First-principles data

- NaO in P4_2/mmc, no. 131: MACE-MPA-0 (machine-learned potential) cell volume per atom 17 A^3/atom [experiment: NaO (P-62m): volume 12.48 Å³/atom (diffraction)]
- Co2PtNiSi4 in Pm: PBEsol minimum first-shell coordination distance d_min of Si 2.223 Å, first-shell Si bond distance (max.) 2.698 Å
- L10 MnPd in P4/mmm: PBE (remark: doubtful: the run may have ended in a false, metastable or unconverged electronic or spin state) electronic DOS in a window of about ±0.4 eV centered on the Fermi energy 0.477 states/eV per atom
- ordered Hf0.5Zr0.5Si in Pmm2, no. 25: PET-OMat-S (machine-learned potential) cell volume per atom 18 A^3/atom